Computed values

MACE-MPA-0 (machine-learned potential) run on NbSi2 in P6222, on the lattice of MoSi2 finished: VRH shear modulus G = 170.8 GPa, Hill Young's modulus EH = 435.4 GPa, second-order elastic constant C11 = 525.6 GPa, second-order elastic constant C12 = 168.5 GPa, second-order elastic constant C13 = 219.9 GPa, second-order elastic constant C33 = 663.4 GPa [expt.: unstrained NbSi2 (P6222): shear modulus = 153.2 GPa (single crystal, resonant ultrasound spectroscopy), Young's modulus = 362 GPa; unstrained NbSi2 (P6422): C11 = 380.2 GPa (single crystal, resonant ultrasound spectroscopy), C12 = 75.9 GPa (single crystal, resonant ultrasound spectroscopy), C13 = 88.3 GPa (single crystal, resonant ultrasound spectroscopy), C33 = 468 GPa (single crystal, resonant ultrasound spectroscopy)]
MACE-MPA-0 (machine-learned potential) run on rhombohedral ordered InP0.5As0.25Sb0.25 in #160 finished: VRH shear modulus G = 20.51 GPa, Hill Young's modulus EH = 54.55 GPa, second-order elastic constant C11 = 87.33 GPa, second-order elastic constant C12 = 39.21 GPa, second-order elastic constant C13 = 34.23 GPa, second-order elastic constant C33 = 89.98 GPa
DFT-PBEsol run on tetragonal yttrium scandium nitride YSc2N3 in #139 finished: VRH shear modulus G = 145.1 GPa, Hill Young's modulus EH = 347.2 GPa, second-order elastic constant C11 = 382.9 GPa, second-order elastic constant C12 = 92.47 GPa, second-order elastic constant C13 = 94.17 GPa, second-order elastic constant C33 = 389.4 GPa
PET-OMat-S (machine-learned potential) run on SrGaSO2 in P4/mmm finished: VRH shear modulus G = 23.76 GPa, Hill Young's modulus EH = 65.62 GPa, second-order elastic constant C11 = 167.5 GPa, second-order elastic constant C12 = 100.4 GPa, second-order elastic constant C13 = 46.65 GPa, second-order elastic constant C33 = 128.7 GPa
SevenNet-l3i5 (machine-learned potential) run on Al7P3As4 in C2 finished: VRH shear modulus G = 35.20 GPa, Hill Young's modulus EH = 91.70 GPa
Stillinger-Weber (force field) run on wurtzite CdSe in P63mc finished: VRH shear modulus G = 31.29 GPa, Hill Young's modulus EH = 78.56 GPa, second-order elastic constant C11 = 97.10 GPa, second-order elastic constant C12 = 33.84 GPa, second-order elastic constant C13 = 29.64 GPa, second-order elastic constant C33 = 101.3 GPa [expt.: shear modulus = 15.3 GPa, Young's modulus = 41 GPa (polycrystal, 298 K), C11 = 74.6 GPa (hexagonal, 298 K, ultrasound), C12 = 46.1 GPa, C13 = 39.26 GPa (single crystal, 298 K), C33 = 83.6 GPa (single crystal, 298 K)]
MACE-MPA-0 (machine-learned potential) run on orthorhombic barium indium aluminum antimonide Ba10InAl10Sb in #25 finished: VRH shear modulus G = 18.13 GPa, Hill Young's modulus EH = 45.33 GPa, νH = 0.250, polycrystalline P-wave velocity = 3.532 km s⁻¹, S-wave velocity of the polycrystalline material = 2.040 km s⁻¹, θD from elastic constants = 211.2 K
MACE-MPA-0 (machine-learned potential) run on NbVNi6 in C2/m finished: VRH shear modulus G = 98.13 GPa, Hill Young's modulus EH = 255.4 GPa, νH = 0.301, polycrystalline P-wave velocity = 6.338 km s⁻¹, S-wave velocity of the polycrystalline material = 3.381 km s⁻¹, θD from elastic constants = 491.2 K